Computed values

* Li2TaNbO6 (R3): HSE06@PBE computed E_g 5.46 eV
* zincblende GaP: HSEsol computed E_g 2.19 eV [measured: band gap = 2.24 eV (p-type)]
* LiSbOSe (R3m, rhombohedral): WC computed E_g 1.29 eV
* SnSi5 (Imm2, orthorhombic), pressurized to 1.5 GPa: PBE0@PBE computed E_g 1.46 eV
* InTe (P63/mmc, hexagonal), -2.4% (0001) biaxial strain: PBE+D3 computed E_g 0.50 eV [measured: InTe (P63/mmc): band gap = 2.1 eV (film, 1 layer, scanning tunnelling spectroscopy)]
* SnTaVS6, sheet: HSE computed E_g 0.00 eV
* LiBiO3 (R-3c, rhombohedral), pressurized to 2 GPa: GGA-PBE computed E_g 0.73 eV [measured: LiBiO3 (Pccn) at ambient pressure: optical gap = 1.8 eV (diffuse reflectance)]
* Cs2NaInF6 (Fm-3m): HSE06@PBE computed E_g 7.48 eV
* ordered Ga0.5Al0.5Te, sheet, -1.6% in-plane biaxial strain: r²SCAN computed E_g 1.99 eV
* NaBiO2 (P4mm): PBE+D3(BJ) computed E_g 1.21 eV
* Sr2ZnTeO6 (C2/m, monoclinic): HSE06@PBE computed E_g 3.22 eV [measured: band gap = 4.14 eV (powder, 298 K, diffuse reflectance)]
* CaMgMn2Bi4 (Pmm2), at 6 GPa: r²SCAN computed E_g 0.00 eV